According to DFT-LDA, fluorite-type cobalt disilicide (space group Fm-3m, cubic) has a near-Fermi-level density of states (DOS, window half-width ≈ 0.2 eV) of 0.336 states/eV per atom and a mean Fermi speed of 7.585 10⁵ m/s.

According to r2SCAN meta-GGA, Mg2ZnCdSe4 (magnesium zinc cadmium selenide) (space group I-4, tetragonal) has an ε(0) of 8.1.

At the MS-PBEl level, intermetallic TiIrCoAl (space group F-43m, cubic) shows a near-Fermi-level density of states (DOS, window half-width ≈ 0.2 eV) of 0.268 states/eV per atom, a mean Fermi speed of 4.610 10⁵ m/s, an electron spin polarization in an energy window around E_F of 99.97 % and a maximum local spin moment of 1.253 μ_B.

At the SG4 level, Ca6Sn2O (calcium tin oxide) (space group Fm-3m, cubic) shows a lowest optical phonon frequency at Γ (imaginary shown as negative) of 39.89 cm^-1.

At the DFT-LDA level, ZrTiSnS6 (zirconium titanium tin sulfide) (space group P3m1, trigonal) shows a volume per atom of 20.0 Å³ per atom.

According to SevenNet-l3i5 (machine-learned potential), damiaoite (In2Pt) ([110], [001] shear strain component = +1.5%) (remark: without LO-TO splitting) has an ω_max(Γ) of 119 cm^-1.

According to HSE06 hybrid DFT, AlGa3NAs3 (space group Pm, monoclinic) ((001)-plane biaxial strain: +0.5%) has an E_strain of 0.341 meV/atom and an average in-plane stress (σ_xx + σ_yy)/2 (tensile > 0) of 0.956 GPa.

According to DFT (PBEsol), AgCuSb2 (silver copper antimonide) (space group Amm2, orthorhombic) has a lowest optical phonon frequency at Γ (imaginary shown as negative) of 64.70 cm^-1, a λ of 0.408 and an electron mean free path at 300 K of 10.62 nm.

At the TASK level, chalcopyrite cadmium germanium arsenide (P = 2 GPa) shows a calculated bandgap of 0.71 eV. In experiments on CdGeAs2 (I-42d) at ambient pressure, the band gap is 0.53 eV.

According to DFT (PBEsol), Mg2CdO3 (magnesium cadmium oxide) (space group C2/c, monoclinic) has a ΔE_f of -2.14 eV atom⁻¹.

According to SevenNet-l3i5 (machine-learned potential), CaZrIr2 (space group P4/mmm) has a ΔE_f of -0.62 eV atom⁻¹.

According to SG4, Al3InP2SbAs (space group Amm2, orthorhombic) (P = 3 GPa) (remark: without LO-TO splitting) has an ω_max(Γ) of 421 cm^-1.

According to MACE-MPA-0 (machine-learned potential), ScPtAgIn (space group F-43m) has an isotropic shear modulus μ (Hill approximation) of 27.58 GPa, a Hill-averaged Young's modulus of 76.03 GPa, an elastic tensor component C11 of 114.7 GPa, an elastic tensor component C12 of 98.52 GPa, an elastic tensor component C44 of 58.67 GPa and a Poisson's ratio (Hill) of 0.378.

At the B3LYP level, In4Al3GaO12 (space group P-1) shows a calculated bandgap of 4.12 eV.

At the HSE06 hybrid DFT level, stannite ZnCu2SiTe4 (space group I-42m, tetragonal) (uniaxial [110] strain of -0.75%) shows a calculated bandgap of 1.07 eV. When unstrained ZnCu2SiTe4 (stannite, I-42m) is measured, the band gap is 1.47 eV (300 K, direct).

According to DFT (PBEsol), LiCdBiF6 (lithium cadmium bismuth fluoride) (space group P3, trigonal) has a lowest optical phonon frequency at Γ (imaginary shown as negative) of 69.70 cm^-1, an average ε_∞ of 3.185, a directionally averaged long-wavelength refractive index of 1.785 and a birefringence n_∥ − n_⊥ relative to the optic axis of 0.051.

At the HSE06 hybrid DFT level, Ba4P2IBr (space group P2/m, monoclinic) shows a volume per atom of 39.3 Å³ per atom.

According to DFT (PBEsol), Bi3Pd2Fe2Zr4Sb (space group C2, monoclinic) has a reciprocal of the direction-averaged inverse hole effective mass of 1.272 mₑ, an isotropic shear modulus μ (Hill approximation) of 57.71 GPa, a Hill-averaged Young's modulus of 150.8 GPa, a Poisson's ratio (Hill) of 0.306 and a polycrystalline longitudinal sound velocity of 4.610 km/s.

At the HSE06 hybrid DFT level, Al2SbAs (space group P4/mmm, tetragonal) (remark: doubtful) shows a lowest optical phonon frequency at Γ (imaginary shown as negative) of -102.1 cm^-1.

According to PET-MAD-S 1.6 (machine-learned potential), KGaTe2 (potassium gallium telluride) (space group I4/mcm, tetragonal) has a lowest optical phonon frequency at Γ (imaginary shown as negative) of 61.35 cm^-1.

At the DFT (PBEsol) level, Fe8Co2SnGe (iron cobalt tin germanide) (space group I4/mmm, tetragonal) (remark: without LO-TO splitting) shows an ω_max(Γ) of 310 cm^-1.

According to r2SCAN+D3(BJ)-ATM, intermetallic SrAg2Ga (space group R-3m, rhombohedral) (uniaxial [1-100] strain of +1.6%) has a calculated bandgap of 0.00 eV.

According to PET-OMat-S (machine-learned potential), Li2PbGeTe4 (space group I-42m) has a ΔE_f of -0.48 eV atom⁻¹.

At the PET-MAD-S 1.6 (machine-learned potential) level, In4AlN4Sb (space group R3m) shows a ΔE_f of -0.26 eV atom⁻¹.